Computed values

compound & symmetry & system & measured & functional & remark & result \\
\hline
ordered Ge$_{0.75}$Si$_{0.25}$ & P$\bar{6}$m2, no. 187 & +1% uniaxial strain parallel to [0001] & - & Tersoff (force field) & - & energy relative to the unstrained cell 1.094 meV/atom; uniaxial stress, positive in tension 1.579 GPa \\
TaNbC & P3m1, no. 156 & - & - & GGA-PBE & - & lattice constant a 3.129 Å; lattice constant c 4.975 Å; density 11.25 g/cm³; mean distance to the nearest neighbour 2.196 Å \\
Mn$_3$Fe$_3$Pb$_2$ & P$\bar{6}$m2, no. 187 & constrained to the Mn$_3$Fe$_3$Sn$_2$ lattice & - & r²SCAN & - & density of states within about 0.2 eV of the Fermi level 0.685 states/eV per atom; spin polarisation near the Fermi level -29.53 %; largest spin moment on one atom 2.651 μB \\
MnRuAs & P$\bar{6}$2m, no. 189 & at p = 3 GPa & MnRuAs (Fe2P type, P-62m) at ambient pressure: saturation moment per atom 1.3 μB & LDA & - & magnetic moment 1.24 μB per atom \\
Sr$_2$SbPO$_6$ & Fm$\bar{3}$m, no. 225 & - & - & MACE-MPA-0 (machine-learned potential) & - & lowest optical phonon at the zone centre (negative if imaginary) -125.3 cm⁻¹ \\
MgSb$_2$ & P2$_1$/m, no. 11 & - & - & r²SCAN & doubtful: it includes the strain energy of another functional's geometry & formation energy -0.08 eV per atom \\
Ba$_2$ZrPbO$_6$ & P4/mmm, no. 123 & -1.5% uniaxial strain parallel to [001] & - & GLLB-SC & - & electron effective mass 0.27 electron masses \\
2H-AgGaO2 & P63/mmc & -1.2% biaxial strain in the (0001) plane & unstrained AgGaO2 (β, cristobalite structure, Pna21): band gap 2.18 eV & HSE06@PBE & - & calculated smallest direct gap 3.197 eV \\
HfTiNb$_2$N$_4$ & P2/m, no. 10 & - & - & SevenNet-0 (machine-learned potential) & - & formation energy -1.39 eV per atom \\
SnZnSi$_2$O$_6$ & C2/c, no. 15 & ε$_{biax}$ = +2.25% in the (100) plane & - & r²SCAN & - & energy relative to the unstrained cell 4.477 meV/atom; mean in-plane stress, positive in tension 2.633 GPa \\
MnBi$_2$Te$_4$ & R$\bar{3}$m, no. 166 & +4.5% uniaxial strain parallel to [11$\bar{2}$0] & unstrained MnBi2Te4 (R-3m): a = 4.314, c = 40.741 Å & PBE+D3(BJ) & not the ground state & lattice constant c 39.68 Å; density 7.533 g/cm³; mean distance to the nearest neighbour 2.952 Å; shortest distance from Mn to its first shell of neighbours 2.851 Å; longest distance from Mn to its first shell of neighbours 2.940 Å; mean transverse strain -1.485 % \\
clinoenstatite (MgSiO3) & P21/c & +1.6% biaxial strain in the (010) plane, other dimensions held & unstrained MgSiO3 (enstatite, Pbca): band gap 8.8 eV (300 K, normal-incidence specular reflectance) & mBJ & - & calculated band gap 6.93 eV \\
LiScSTe & Pmm2, no. 25 & ε$_{biax}$ = -2% in the (001) plane & - & GGA-PBEsol & - & energy relative to the unstrained cell 7.255 meV/atom; mean in-plane stress, positive in tension -2.589 GPa \\
La$_2$YLuO$_6$ & Pm, no. 6 & - & - & GGA-PBE & doubtful & formation energy -3.42 eV per atom \\
ordered Sn$_{0.375}$Si$_{0.625}$ & R3m, no. 160 & (0001) in-plane biaxial strain of +2%, no out-of-plane cell relaxation & - & LDA & doubtful & density of states within about 0.2 eV of the Fermi level 0.030 states/eV per atom \\
In$_3$AlB$_2$N$_6$ & Cm, no. 8 & - & - & PET-MAD-S 1.6 (machine-learned potential) & - & formation energy -0.33 eV per atom \\
W7Mo & P-4m2 & - & - & r2SCAN+SOC & doubtful: it includes the strain energy of another functional's geometry & formation energy 0.11 eV per atom \\
ScSb$_3$Se$_2$Te$_4$ & - & atomically thin sheet, uniaxially strained in-plane by +4.8%, normal to a shortest lattice vector, remaining dimensions unchanged & - & GGA-PBE & - & mean distance to the nearest neighbour 2.831 Å; height between the outermost atoms 6.908 Å; shortest distance from Te to its first shell of neighbours 2.866 Å; longest distance from Te to its first shell of neighbours 3.276 Å \\
MgFe$_2$O$_4$ & I4$_1$/amd, no. 141 & -2.4% uniaxial strain parallel to [100] & unstrained MgFe2O4 (P4122): volume 9.98 Å³/atom (diffraction) & GGA-PBEsol & - & volume 10.6 Å³ per atom \\
ScAlBN$_3$ & P3m1, no. 156 & - & - & MACE-MPA-0 (machine-learned potential) & - & volume 10.2 Å³ per atom \\
HfTaN$_2$ & P$\bar{6}$m2, no. 187 & - & - & GGA-PBE & - & formation energy -1.38 eV per atom \\
EuIn$_2$Si$_2$ & P4mm, no. 99 & +2.4% uniaxial strain parallel to [001] & - & PW91 & doubtful & density of states within about 0.2 eV of the Fermi level 0.120 states/eV per atom; spin polarisation near the Fermi level -4.08 % \\
HgP4 & P21/c & - & - & LDA & doubtful & electron effective mass 0.25 electron masses \\
KAlSTe & Pmm2, no. 25 & constrained to the KScSTe lattice & - & r²SCAN & - & mean distance to the nearest neighbour 2.681 Å; mean distance from the Al site to its 4 nearest neighbours 2.561 Å \\